HSE06 predicts that La3Zn2Si [P4/mmm] has a density of states within about 0.2 eV of the Fermi level of 0.843 states/eV per atom. HSE06 gives ZrNi5 [Cmmm] (-0.8% uniaxial strain along [010]) a density of states within about 0.2 eV of the Fermi level of 0.361 states/eV per atom, an energy relative to the unstrained cell of 0.314 meV/atom and a uniaxial stress, positive in tension of -1.053 GPa. MS-PBEl predicts that LaZr2Zn [P4/mmm] has a density of states within about 0.2 eV of the Fermi level of 0.667 states/eV per atom and a mean Fermi velocity of 3.428 10⁵ m/s. mBEEF gives FeNiSi2 [P4/mmm] a density of states within about 0.2 eV of the Fermi level of 0.262 states/eV per atom, a mean Fermi velocity of 6.177 10⁵ m/s, a spin polarisation near the Fermi level of -5.87 % and a largest spin moment on one atom of 1.305 μB. PBEsol predicts that TaWMoRu [F-43m] has a density of states within about 0.2 eV of the Fermi level of 0.747 states/eV per atom, a mean Fermi velocity of 4.050 10⁵ m/s, a shear modulus (Hill average) of 121.5 GPa, a Young's modulus (Hill average) of 319.8 GPa, an elastic constant C11 of 457.5 GPa and an elastic constant C12 of 205.4 GPa. rVV10 predicts that LaNi2Si [R-3m] has a density of states within about 0.2 eV of the Fermi level of 0.711 states/eV per atom and a mean Fermi velocity of 4.180 10⁵ m/s. MS0 predicts that IrAgCu2 [P2/m] has a density of states within about 0.2 eV of the Fermi level of 0.706 states/eV per atom and a mean Fermi velocity of 3.808 10⁵ m/s. r2SCAN gives MgPb5 [P-62m] a density of states within about 0.2 eV of the Fermi level of 0.525 states/eV per atom. BEEF-vdW predicts that NbO [Pm-3m] has a density of states within about 0.2 eV of the Fermi level of 0.394 states/eV per atom. r2SCAN gives TaAlCo4 [F-43m] a density of states within about 0.2 eV of the Fermi level of 1.179 states/eV per atom. r²SCAN+SOC predicts that PdNiSn4 [P4/mmm] has a density of states within about 0.2 eV of the Fermi level of 0.399 states/eV per atom. PBEsol predicts that Mn2FePb [F-43m] (remark: not the ground state) has a density of states within about 0.2 eV of the Fermi level of 1.034 states/eV per atom, a mean Fermi velocity of 2.316 10⁵ m/s, a spin polarisation near the Fermi level of -23.46 %, an elastic constant C11 of 101.3 GPa, an elastic constant C12 of 125.0 GPa and an elastic constant C44 of 49.96 GPa. PBEsol gives In2B3P4As [R3m] a density of states within about 0.2 eV of the Fermi level of 0.177 states/eV per atom. mBEEF predicts that Ti2Ru3Al [P4/mmm] has a density of states within about 0.2 eV of the Fermi level of 0.388 states/eV per atom. MS0 gives HfNbSe3Te [P3m1] a density of states within about 0.2 eV of the Fermi level of 0.495 states/eV per atom. r2SCAN predicts that Pt3Ru3GeSi2 [P-62m] has a density of states within about 0.2 eV of the Fermi level of 0.769 states/eV per atom. LDA predicts that NbPd2 [I4/mmm] has a density of states within about 0.2 eV of the Fermi level of 0.721 states/eV per atom and a mean Fermi velocity of 3.267 10⁵ m/s. optB86b-vdW predicts that SrCaLa2Rh [P4/mmm] has a density of states within about 0.2 eV of the Fermi level of 0.984 states/eV per atom. r²SCAN+SOC predicts that V6CuNi [Pm-3] has a density of states within about 0.2 eV of the Fermi level of 1.468 states/eV per atom. LDA predicts that L12 Fe3Ge (-1% [111] uniaxial strain) has a density of states within about 0.2 eV of the Fermi level of 0.940 states/eV per atom, a mean Fermi velocity of 2.090 10⁵ m/s, a spin polarisation near the Fermi level of -67.54 % and a largest spin moment on one atom of 2.103 μB. As measured, unstrained Fe3Ge (Pm-3m) has an ordered moment of 2.2 μB (for Fe, by magnetisation measurements). HSE06 predicts that SrAg2Si2 [I4/mmm] (on the lattice of SrAg2Zn2) has a density of states within about 0.2 eV of the Fermi level of 0.304 states/eV per atom. HSE06 predicts that HfRu2In [Fm-3m] has a density of states within about 0.2 eV of the Fermi level of 0.618 states/eV per atom and a mean Fermi velocity of 4.362 10⁵ m/s. r²SCAN+SOC predicts that Hf2AuC [R3m] (on the lattice of Nb2AuC) has a density of states within about 0.2 eV of the Fermi level of 0.794 states/eV per atom and a mean Fermi velocity of 3.048 10⁵ m/s. HSE06 gives Sc2Pb [P6_3/mmc] a density of states within about 0.2 eV of the Fermi level of 1.177 states/eV per atom. PBEsol predicts that ScZr2Al [P4/mmm] has a density of states within about 0.2 eV of the Fermi level of 0.944 states/eV per atom, a shear modulus (Hill average) of 50.96 GPa, a Young's modulus (Hill average) of 129.2 GPa, an elastic constant C11 of 142.5 GPa, an elastic constant C12 of 74.39 GPa and an elastic constant C13 of 66.35 GPa. LAK gives TiRhGe [P-62m] a density of states within about 0.2 eV of the Fermi level of 0.768 states/eV per atom. r2SCAN gives LaRuZn [P-6m2] a density of states within about 0.2 eV of the Fermi level of 0.558 states/eV per atom, a Drude plasma energy (mean over directions) of 3.130 eV, a Drude plasma energy (in the basal plane) of 3.546 eV, a resistivity times mean free path, ρλ (mean over directions) of 21.70 10⁻¹⁶ Ω m² and a resistivity times mean free path, ρλ (in the basal plane) of 17.10 10⁻¹⁶ Ω m². vdW-DF-C09 predicts that ScPt2Si2 [I4/mmm] (with the lattice vectors of ScNi2Si2) has a density of states within about 0.2 eV of the Fermi level of 0.384 states/eV per atom. optB86b-vdW predicts that TaMoN [P4/nmm] has a density of states within about 0.2 eV of the Fermi level of 0.260 states/eV per atom. PBEsol predicts that WRuSi2 [P-6m2] has a density of states within about 0.2 eV of the Fermi level of 0.475 states/eV per atom, a mean Fermi velocity of 3.929 10⁵ m/s, a shear modulus (Hill average) of 74.79 GPa, a Young's modulus (Hill average) of 202.1 GPa, an elastic constant C11 of 249.9 GPa and an elastic constant C12 of 192.2 GPa. rVV10 gives Sn2SSeTe2 [P3m1] (+1% biaxial strain in the (0001) plane) (remark: doubtful: it relaxed to a cell whose proportions differ from the given one's by over 8%) a density of states within about 0.2 eV of the Fermi level of 0.427 states/eV per atom, an energy relative to the unstrained cell of 0.910 meV/atom and a mean in-plane stress, positive in tension of 0.556 GPa. r²SCAN+SOC gives Ca4Ga2Al [R-3m] a density of states within about 0.2 eV of the Fermi level of 0.459 states/eV per atom.